Computed values

Mg2AsP3 (C2) by OFR2 => cell volume per atom 21.7 Å^3/atom
Hf3V2In (Cmmm) by r²SCAN => cell volume per atom 19.7 Å^3/atom
beta-cristobalite-type GeO2 (I-42d), +3% biaxial strain in the (001) plane by GGA-PBEsol => cell volume per atom 16.6 Å^3/atom [measured: unstrained GeO2 (P42/mnm): volume 9.26 Å³/atom (diffraction)]
PdCuBa2Ge6 (Amm2) by r²SCAN => cell volume per atom 21.5 Å^3/atom
Co2PdPt5 (I4/mmm) by r2SCAN+rVV10 => cell volume per atom 14.3 Å^3/atom
GaPSe4 (P-42c), 1.5 GPa by rVV10 => cell volume per atom 26.5 Å^3/atom
InGa2BAs4 (R3m), -1.6% biaxial strain in the (0001) plane by r²SCAN => cell volume per atom 21.3 Å^3/atom
GaGe3C3N (Pm) by PET-OMat-S (machine-learned potential) => cell volume per atom 12.1 Å^3/atom
Mg4SrAsP7 (P1) by GGA-PBEsol => cell volume per atom 19.7 Å^3/atom
Ni3Ga2Zn (P-3m1) by r²SCAN => cell volume per atom 11.8 Å^3/atom
RaLi2SiSe4 (I-42m) by MS0 => cell volume per atom 26.2 Å^3/atom
GaB3As3Sb (P3m1) by r²SCAN => cell volume per atom 16.9 Å^3/atom